## ordered InGa₀.₅Al₀.₅O₃ (space group P6̄m2, hexagonal)
TASK results
calculated band-gap energy: 3.50 eV

## AgCuGa2Te3S (space group Cm)
HISS results
calculated band-gap energy: 0.99 eV

## Hf2NbTiN4 (space group Pmm2)
DFT-PBEsol results
calculated band-gap energy: 0.00 eV

## BGa₂N₅Sc₂ (space group Imm2, orthorhombic), on the lattice of Ga2Al2BN5
DFT-HSE06 results
calculated band-gap energy: 3.29 eV

## Ga₂STe₃Zn (space group P1, triclinic)
mBJ results
calculated band-gap energy: 1.85 eV

## ordered ZnS₀.₃₇₅Se₀.₆₂₅ (space group R3m, rhombohedral)
HSEsol results
calculated band-gap energy: 2.45 eV

## rhombohedral aluminium carbide, +5.4% shear strain between [0001] and [11-20]
PBEsol0 results
calculated band-gap energy: 2.72 eV
measured: unstrained Al4C3 (R-3m): band gap = 3.0 eV (approximate value)

## Ga₃Ti₄ (space group P6/mmm, hexagonal)
DFT-PBEsol results
calculated band-gap energy: 0.00 eV

## Ni6Zn2C (space group Fm-3m)
DFT-HSE06 results
calculated band-gap energy: 0.00 eV

## aluminium sulfide (space group Pbcn, orthorhombic)
SCAN+rVV10 results
calculated band-gap energy: 3.32 eV
measured: Al2S3 (P61): band gap = 4.1 eV

## CaCl2-type GeO2 (space group Pnnm), at 4.5 GPa
DFT (LDA) results
calculated band-gap energy: 2.22 eV
measured: GeO2 (rutile, P42/mnm) at ambient pressure: band gap = 4.68 eV

## thortveitite-type lutetium pyrosilicate, +3% biaxial strain in the (100) plane
DFT-HSE06 results
calculated band-gap energy: 6.41 eV
measured: unstrained Lu2Si2O7 (C2/m): optical gap = 7.15 eV (10 K, exciton peak in synchrotron VUV luminescence excitation)

## AuNi₂Pt₃ (space group P4/mmm, tetragonal), at 10 GPa
DFT-HSE06 results
calculated band-gap energy: 0.00 eV

## CoGe₂Ir (space group Pmc2₁, orthorhombic), on the lattice of RuIrGe2
r2SCAN+rVV10 results
calculated band-gap energy: 0.00 eV

## Al₂InP₂Sb (space group Cm, monoclinic), +1.2% uniaxial strain along [100]
DFT-PBEsol results
calculated band-gap energy: 0.93 eV

## Ta₃Te₂ (space group I4/mmm, tetragonal)
HSE06+D3(BJ) results
calculated band-gap energy: 0.00 eV